{"compound": "antifluorite Na2S", "system": "(001) in-plane biaxial strain of -0.5%", "method": "PBE", "remark": "without LO-TO splitting", "highest optical phonon frequency at Γ [cm⁻¹]": 203}
{"compound": "Ta3SbS10", "space_group": "Pmm2, no. 25", "method": "SevenNet-l3i5 (machine-learned potential)", "remark": "doubtful: it relaxed to a cell whose proportions differ from the given one's by over 8%; without LO-TO splitting", "highest optical phonon frequency at Γ [cm⁻¹]": 384}
{"compound": "Rh2O3", "space_group": "R-3c, no. 167", "system": "(0001) in-plane biaxial strain of +1.6%", "method": "SevenNet-0+D3(BJ) (machine-learned potential)", "remark": "without LO-TO splitting", "highest optical phonon frequency at Γ [cm⁻¹]": 504}
{"compound": "BaZrO3", "space_group": "I4/mcm", "system": "-1% uniaxial strain along [001]", "method": "rigid-ion Morse (force field)", "remark": "doubtful: the result may have an error that comes from the set-up or the analysis; without LO-TO splitting", "highest optical phonon frequency at Γ [cm⁻¹]": 869, "observed": "unstrained BaZrO3 (cubic perovskite, Pm-3m): highest zone-centre phonon = 520 cm⁻¹ (ceramic, IR spectroscopy)"}
{"compound": "ordered SnS0.5Se0.5", "space_group": "Pmn21, no. 31", "system": "at 2 GPa", "method": "LDA", "remark": "without LO-TO splitting", "highest optical phonon frequency at Γ [cm⁻¹]": 252}
{"compound": "ScAlN2", "space_group": "P4/mmm", "method": "MACE-MPA-0 (machine-learned potential)", "remark": "without LO-TO splitting", "highest optical phonon frequency at Γ [cm⁻¹]": 553}
{"compound": "LiAgSbNbO6", "space_group": "R3, no. 146", "method": "SevenNet-l3i5+D3(BJ) (machine-learned potential)", "remark": "without LO-TO splitting", "highest optical phonon frequency at Γ [cm⁻¹]": 812}
{"compound": "Au2SnTe3", "space_group": "Imm2", "method": "PET-MAD-S 1.6 (machine-learned potential)", "remark": "without LO-TO splitting", "highest optical phonon frequency at Γ [cm⁻¹]": 171}
{"compound": "ordered Cs0.5Rb0.5", "space_group": "P4/mmm, no. 123", "system": "biaxially strained by -3.6% in the (001) plane, cell otherwise fixed", "method": "PBE", "remark": "without LO-TO splitting", "highest optical phonon frequency at Γ [cm⁻¹]": 48}
{"compound": "InGaSe3", "space_group": "P63/mmc, no. 194", "system": "fixed InGaS3 cell", "method": "SevenNet-0 (machine-learned potential)", "remark": "without LO-TO splitting", "highest optical phonon frequency at Γ [cm⁻¹]": 315}
{"compound": "tetragonal perovskite BaTiO3", "system": "[001] axis strained uniaxially by +0.5%", "method": "MACE-MPA-0 (machine-learned potential)", "remark": "without LO-TO splitting", "highest optical phonon frequency at Γ [cm⁻¹]": 560, "observed": "unstrained BaTiO3 (P4mm): highest zone-centre phonon = 515 cm⁻¹ (single crystal, Raman)"}
{"compound": "SbAlSe2Te", "space_group": "R3m, no. 160", "system": "fixed SbScSe2Te cell", "method": "PBE+D3(BJ)", "remark": "without LO-TO splitting", "highest optical phonon frequency at Γ [cm⁻¹]": 298}
{"compound": "CaLa4HgSe8", "space_group": "I-4, no. 82", "method": "PET-OMat-S (machine-learned potential)", "remark": "without LO-TO splitting", "highest optical phonon frequency at Γ [cm⁻¹]": 181}
{"compound": "RbLiSO", "space_group": "P3m1", "method": "SevenNet-0 (machine-learned potential)", "remark": "without LO-TO splitting", "highest optical phonon frequency at Γ [cm⁻¹]": 833}
{"compound": "ordered Ga0.5Al0.5P", "space_group": "P3m1, no. 156", "method": "PBE", "remark": "without LO-TO splitting", "highest optical phonon frequency at Γ [cm⁻¹]": 435}
{"compound": "AlB2-type YB2", "space_group": "P6/mmm", "system": "-1% uniaxial strain along [11-20]", "method": "PET-MAD-S 1.6 (machine-learned potential)", "remark": "without LO-TO splitting", "highest optical phonon frequency at Γ [cm⁻¹]": 605}
{"compound": "antifluorite Li2Te", "system": "[001] axis strained uniaxially by +0.75%", "method": "PBE", "remark": "without LO-TO splitting", "highest optical phonon frequency at Γ [cm⁻¹]": 296}
{"compound": "ordered Ge0.75Si0.25", "space_group": "P3m1, no. 156", "system": "[0001] axis strained uniaxially by -0.5%", "method": "PBEsol", "remark": "without LO-TO splitting", "highest optical phonon frequency at Γ [cm⁻¹]": 392}
{"compound": "B2 RuAl", "space_group": "Pm-3m, no. 221", "system": "(001) in-plane biaxial strain of +1.2%", "method": "PBE", "remark": "without LO-TO splitting", "highest optical phonon frequency at Γ [cm⁻¹]": 304}
{"compound": "ordered Zn0.5Hg0.5S0.5Te0.5", "space_group": "Pmm2, no. 25", "system": "under +3% shear between [100] and [001]", "method": "LDA", "remark": "without LO-TO splitting", "highest optical phonon frequency at Γ [cm⁻¹]": 258}
{"compound": "GeCdZn4O6", "space_group": "R3, no. 146", "method": "CHGNet 0.3.0 (machine-learned potential)", "remark": "without LO-TO splitting", "highest optical phonon frequency at Γ [cm⁻¹]": 450}
{"compound": "wurtzite BP", "method": "RPBE", "remark": "without LO-TO splitting", "highest optical phonon frequency at Γ [cm⁻¹]": 808, "observed": "BP (zinc blende, F-43m): highest zone-centre phonon = 794 cm⁻¹ (300 K, Raman scattering)"}
{"compound": "ZnGeN2", "space_group": "R3m", "system": "-1.6% biaxial strain in the (0001) plane", "method": "PET-MAD-S 1.6 (machine-learned potential)", "remark": "without LO-TO splitting", "highest optical phonon frequency at Γ [cm⁻¹]": 812, "observed": "unstrained ZnGeN2 (Pna21): highest zone-centre phonon = 785.9 cm⁻¹ (single crystal, polarized micro-Raman)"}
{"compound": "ZrNbMo2N4", "space_group": "P2/m", "method": "PET-OMat-S (machine-learned potential)", "remark": "without LO-TO splitting", "highest optical phonon frequency at Γ [cm⁻¹]": 565}